Q: What does r²SCAN give for KAlSeCl$_2$ (No. 46)?
A: The density is 2.39 g/cc and the cohesion energy is 3.63 eV atom⁻¹.

Task: estimate the r2SCAN+rVV10 result for the copper molybdenum chloride Cu$_3$MoCl$_6$ (No. 157).
Answer: density 3.88 g/cc and cohesion energy 3.44 eV atom⁻¹

Q: What does r2SCAN+U+rVV10 give for MnSiTeO6 (P312)?
A: The ΔH$_f$ is -2.01 eV atom⁻¹.

Task: estimate the r²SCAN result for SrGaGeH (No. 156).
Answer: magnetic moment per atom 0.00 μB/atom

Q: What does r²SCAN give for CaOsSb (Pnma)?
A: The theoretical electronic band gap is 0.00 eV.

Q: What does r²SCAN give for CeRu4Al3 (No. 229)?
A: The magnetic moment per atom is 0.00 μB/atom.

Q: What does HSE06 give for lithium bicarbonate (No. 9)?
A: The V/N is 9.6 Å3/atom.

Task: estimate the HSE06 result for the lutetium gallium iodide LuGaI (No. 164).
Answer: theoretical electronic band gap 0.00 eV

Q: What does r2SCAN+U give for Co11VO16 (R-3m)?
A: The V/N is 9.6 Å3/atom.

Q: What does r²SCAN give for EuIrSi (Pnma)?
A: The bulk modulus B$_0$ is 118 GPa.

Experimentally, YbNi2 (Fd-3m) has a formation enthalpy of -96.01 kJ/mol, or -0.3317 eV/atom (Knudsen effusion vapour pressures).
Task: estimate the r²SCAN result for cubic Laves phase YbNi$_2$.
Answer: ΔH$_f$ -0.32 eV atom⁻¹

Task: estimate the r2SCAN+rVV10 result for dilithium tetrachlorocuprate (No. 12).
Answer: maximum local magnetic moment 0.58 Bohr magnetons, J$_s$ 0.00 T and min(E$_{non}$-FM) − E$_{FM}$ -6 meV per magnetic atom